Simulation summary

Within AM05, Ag3 Zr1 [P63/mmc] is found to have an electronic DOS in a window of about ±0.2 eV centered on the Fermi energy of 0.834 states/eV per atom.
Within HSE06, Pb1 V1 Zr1 [I4/mmm] (on the lattice of ZrVSb) is found to have a theoretical E_gap of 0.00 eV.
Within Stillinger-Weber (force field), ordered Hg0.5Cd0.5Se [Cm] (on the lattice of HgCdS2) (remark: without LO-TO splitting) is found to have a top zone-centre optical mode of 272 1/cm.
Hf1 K2 Se2 Sn1 Te2 [P2/m] was studied in mBJ, where its theoretical E_gap equals 0.52 eV.
Within r²SCAN, Al1 Li1 Pd1 Ti1 [F-43m] is found to have an effective mass of electrons of 2.11 mₑ.
Y4AsTe3 [Cmmm] was studied in PET-OMAD-S (machine-learned potential) (remark: without LO-TO splitting), where its top zone-centre optical mode equals 210 1/cm.
Within PBEsol, Ni2 Sb1 Zr1 [P63/mmc] is found to have a V/N of 15.5 Å^3/atom.
Mg2Hg2SSe3 [P3m1] (-2% biaxial strain in the (10-10) plane) was studied in PET-OMAD-S (machine-learned potential) (remark: without LO-TO splitting), where its top zone-centre optical mode equals 343 1/cm.
As1 Bi1 Rh2 Ti2 [P-4m2] was studied in PBEsol, where its V/N equals 18.1 Å^3/atom.
Within HSE06, CoPd2In2 [P3m1] (remark: doubtful) is found to have a formation energy from the elements of -0.38 eV per atom.
Within GFN1-xTB (tight binding), titanium trisulphide [Cmcm] (+1.5% biaxial strain in the (010) plane) (remark: doubtful: it relaxed to a cell whose proportions differ from the given one's by over 8%) is found to have a strain-induced change in total energy of 3.625 meV atom⁻¹ and an average in-plane normal stress (+ tensile, − compressive) of 2.323 GPa.
Within rSCAN, carbon ditelluride [Pa-3] (at 6 GPa) is found to have a theoretical minimum vertical band gap of 0.635 eV.
Ag1 Na1 S4 Sn1 Zn1 [I-4] was studied in r2SCAN+D3(BJ)+SOC, where its energy relative to the composition-weighted average of Ag2ZnSnS4 and Na2ZnSnS4 in their I-42m forms equals 0.280 meV atom⁻¹.
Cr1 N4 Ru3 Ta4 [I4mm] was studied in mBEEF, where its electronic DOS in a window of about ±0.4 eV centered on the Fermi energy equals 0.573 states/eV per atom and its energy relative to the composition-weighted average of TaCrN and TaRuN in their P4/nmm forms equals 18.11 meV atom⁻¹.
Cs1 Sb1 Sn1 [R3m] was studied in r²SCAN, where its theoretical E_gap equals 0.47 eV.
Within PET-MAD-S 1.6 (machine-learned potential), Ca1 Cs2 I4 [I4/mmm] is found to have a bulk modulus B of 11 GPa.
Within r2SCAN+rVV10, Ga1 S1 Se1 Tl1 [C2/m] is found to have a theoretical minimum vertical band gap of 1.075 eV.
Hf1 S3 Te1 Zr1 [P3m1] (+1.5% biaxial strain in the (0001) plane, other dimensions held) was studied in r2SCAN+D3(BJ), where its ⟨dNN⟩ equals 2.621 Å, its shortest S–neighbor distance in the first coordination shell equals 2.535 Å and its longest S–neighbour distance in the first coordination sphere equals 2.591 Å.
Ag2Au [I4/mmm] (+2% biaxial strain in the (001) plane) was studied in SCAN, where its electronic DOS in a window of about ±0.2 eV centered on the Fermi energy equals 0.262 states/eV per atom, its average vF equals 12.26 10⁵ m/s, its strain-induced change in total energy equals 3.178 meV atom⁻¹ and its average in-plane normal stress (+ tensile, − compressive) equals 1.515 GPa.
Within r²SCAN, Al8 Ni1 Sc2 [P4/mmm] is found to have a formation energy from the elements of -0.51 eV per atom.
black orthorhombic caesium lead iodide (-1% biaxial strain in the (001) plane) was studied in PBEsol, where its lowest zone-centre optic mode frequency (negative when imaginary) equals 16.90 1/cm.
YRu2GeP [I4mm] was studied in vdW-DF3-opt2 (remark: doubtful: it includes the strain energy of another functional's geometry), where its formation energy from the elements equals -0.89 eV per atom.
Within HISS, Cd1 Hg2 Te4 Zn1 [Amm2] is found to have a theoretical E_gap of 1.09 eV.
Within optPBE-vdW, Nb1 Rh3 [Pm-3m] is found to have an electronic DOS in a window of about ±0.2 eV centered on the Fermi energy of 0.607 states/eV per atom and an average vF of 5.057 10⁵ m/s.
Hf2TiSe6 [R-3] (+3% biaxial strain in the (0001) plane, other dimensions held) was studied in HSE06+D3(BJ), where its theoretical minimum vertical band gap equals 1.173 eV, its strain-induced change in total energy equals 19.36 meV atom⁻¹ and its average in-plane normal stress (+ tensile, − compressive) equals 4.298 GPa.
Hg3Ga3Sb2AsTe3 [Cm] was studied in PBEsol (remark: doubtful: it relaxed to a cell whose proportions differ from the given one's by over 8%), where its V/N equals 30.2 Å^3/atom.
Within DSH, copper aluminium diselenide [P63/mmc] is found to have a theoretical minimum vertical band gap of 2.579 eV. When CuAlSe2 (I-42d) is measured, the band gap is 2.74 eV (single crystal, 77 K, photoreflectance A exciton).
ordered MgAs0.5P3.5 [P1] was studied in AM05, where its formation energy from the elements equals -0.28 eV per atom.
Ge1 Si4 Sn1 [P3m1] (at 4 GPa) was studied in HSE06, where its theoretical minimum vertical band gap equals 1.016 eV.
Within PBEsol, Ba1 Fe1 O6 S1 [P312] is found to have a bulk modulus B of 125 GPa.
As1 B3 N2 [I-4m2] (+2.25% uniaxial strain along [110], other dimensions held) was studied in r²SCAN, where its strain-induced change in total energy equals 6.252 meV atom⁻¹ and its tension-positive uniaxial stress equals 11.22 GPa.
half-Heusler CuMgSb [F-43m] was studied in r²SCAN (remark: doubtful), where its electronic DOS in a window of about ±0.4 eV centered on the Fermi energy equals 0.094 states/eV per atom.